| Compound | Symmetry | Case | Functional | Calculated band gap [eV] | lab value |
|---|---|---|---|---|---|
| trigonal WSSe | P3m1, no. 156 | - | PBE0@PBE | 1.90 | WSSe (P3m1): optical gap 1.9 eV (film, 1 layer, 0 K, photoluminescence) |
| LiAlCl4 | - | 2D sheet | HSE | 5.99 | - |